Simulation summary

Task: estimate the revPBE result for paraelectric CsH2O4P.
Answer: mean atomic volume 16.6 Å³/atom
Measurements on CsH2O4P (P21/m) find a volume of 14.67 Å³/atom (diffraction).

Task: estimate the BEEF-vdW result for Cr (space group Im-3m).
Answer: mean atomic volume 12.1 Å³/atom
When Cr (Im-3m) is measured, the volume is 11.99 Å³/atom (diffraction).

Task: estimate the rev-vdW-DF2 result for normal spinel Al2MgO4.
Answer: mean atomic volume 9.6 Å³/atom
As measured, Al2MgO4 (Fd-3m) has a volume of 9.45 Å³/atom (diffraction).

Q: What does PBEsol, at 300 K with vibrations, on the crystal relaxed again in that give for Al2Fe3O12Si3 (space group Ia-3d)?
A: The mean atomic volume is 9.6 Å³/atom.
As measured, it has a volume of 9.57 Å³/atom (293 K, diffraction).

Q: What does DFT-PBEsol give for ScNi (space group Pm-3m)?
A: The mean atomic volume is 15.2 Å³/atom.
Experiment gives it a volume of 15.94 Å³/atom (diffraction).

Q: What does DFT-PBE give for tetragonal AuBr3Cs perovskite?
A: The mean atomic volume is 37.1 Å³/atom.

Task: estimate the DFT-r2SCAN result for V2GeC (space group P63/mmc).
Answer: mean atomic volume 11.7 Å³/atom

Task: estimate the PBEsol, at 300 K with vibrations, on the crystal relaxed again in that result for B2 CoTi (space group Pm-3m).
Answer: mean atomic volume 12.8 Å³/atom

Task: estimate the PBE0 result for bixbyite-type O3Tl2.
Answer: mean atomic volume 14.6 Å³/atom
In the lab, O3Tl2 (Ia-3) shows a volume of 14.62 Å³/atom (diffraction).

Q: What does AM05 give for half-Heusler HfNiSn (space group F-43m)?
A: The mean atomic volume is 18.3 Å³/atom.
Measurements on it find a volume of 18.76 Å³/atom (diffraction).

Task: estimate the HSE06+D3 result for Ba3GeS5 (space group Pnma).
Answer: mean atomic volume 26.3 Å³/atom
Measurements on it find a volume of 27.49 Å³/atom (296 K, diffraction).

Task: estimate the OFR2 result for Ru3Sn7 (space group Im-3m).
Answer: mean atomic volume 20.5 Å³/atom
When it is measured, the volume is 20.46 Å³/atom (293 K, diffraction).

Q: What does DFT-r2SCAN give for cubic RbBH4 (space group F-43m)?
A: The mean atomic volume is 13.9 Å³/atom.

Task: estimate the r2SCANh result for SmAlO3 (space group Pnma).
Answer: mean atomic volume 10.4 Å³/atom
In experiments on it, the volume is 10.46 Å³/atom (diffraction).

Q: What does DFT (LDA) give for Li2O (space group Fm-3m)?
A: The mean atomic volume is 7.6 Å³/atom.
Measurements on it find a volume of 8.23 Å³/atom (diffraction).

Task: estimate the optB86b-vdW result for intermetallic HoAu3 (space group Pmmn).
Answer: mean atomic volume 19.4 Å³/atom
In experiments on it, the volume is 19.13 Å³/atom (diffraction).

Q: What does DFT-r2SCAN give for c-Zr3N4 (space group I-43d)?
A: The mean atomic volume is 11.1 Å³/atom.
When Zr3N4 (I-43d) is measured, the volume is 10.94 Å³/atom (diffraction).

Task: estimate the r2SCAN+D4 result for LiYF4 (lithium yttrium fluoride) (space group I41/a).
Answer: mean atomic volume 11.8 Å³/atom
In the lab, it shows a volume of 11.93 Å³/atom (diffraction).

Task: estimate the r2SCAN+D4 result for triclinic P4Ru.
Answer: mean atomic volume 15.5 Å³/atom
In the lab, it shows a volume of 15.44 Å³/atom (diffraction).

Task: estimate the DFT-r2SCAN result for Nd10OSe14 (space group I41/acd).
Answer: mean atomic volume 25.7 Å³/atom
Experimentally, it has a volume of 25.10 Å³/atom (293 K, diffraction).

Task: estimate the HSEsol result for TlCr5Se8 (space group C2/m).
Answer: mean atomic volume 20.9 Å³/atom
In experiments on TlCr5Se8 (C2/m), the volume is 20.76 Å³/atom (diffraction).

Task: estimate the PBE0 result for intermetallic Ti2Ga (space group P63/mmc).
Answer: mean atomic volume 16.2 Å³/atom
As measured, Ti2Ga (P63/mmc) has a volume of 16.15 Å³/atom (diffraction).

Q: What does DFT-r2SCAN give for ClF6Na3Sn2 (space group R-3c)?
A: The mean atomic volume is 17.0 Å³/atom.

Q: What does AM05 give for GeIn2Na2S6 (space group Cc)?
A: The mean atomic volume is 26.2 Å³/atom.
Experimentally, it has a volume of 25.07 Å³/atom (293 K, diffraction).

Q: What does vdW-DF3-opt2 give for YAB (YAl3(BO3)4) (space group R32)?
A: The mean atomic volume is 9.1 Å³/atom.
Experiment gives it a volume of 9.03 Å³/atom (diffraction).

Task: estimate the DFT (LDA) result for MoBr3 (molybdenum bromide) (space group Pmmn).
Answer: mean atomic volume 25.7 Å³/atom
Experimentally, it has a volume of 28.70 Å³/atom (298 K, diffraction).

Task: estimate the DFT-PBE result for BaMn2As2 (barium manganese arsenide) (space group I4/mmm).
Answer: mean atomic volume 22.4 Å³/atom

Q: What does SCAN give for YMnO3 (space group P63cm)?
A: The mean atomic volume is 12.3 Å³/atom.
Experiment gives it a volume of 12.49 Å³/atom (diffraction).

Task: estimate the vdW-DF2 result for cotunnite-type PbBr2 (space group Pnma).
Answer: mean atomic volume 34.6 Å³/atom
In the lab, PbBr2 (Pnma) shows a volume of 30.32 Å³/atom (diffraction).

Q: What does r2SCAN+D3 give for alpha-Ca?
A: The mean atomic volume is 42.2 Å³/atom.
In the lab, it shows a volume of 43.93 Å³/atom (298 K, diffraction).

Q: What does DFT-PBE give for hexagonal GePd2?
A: The mean atomic volume is 15.4 Å³/atom.

Q: What does r2SCAN+D3 give for AlClO (space group Pmmn)?
A: The mean atomic volume is 14.7 Å³/atom.
When AlClO (Pmmn) is measured, the volume is 16.71 Å³/atom (diffraction).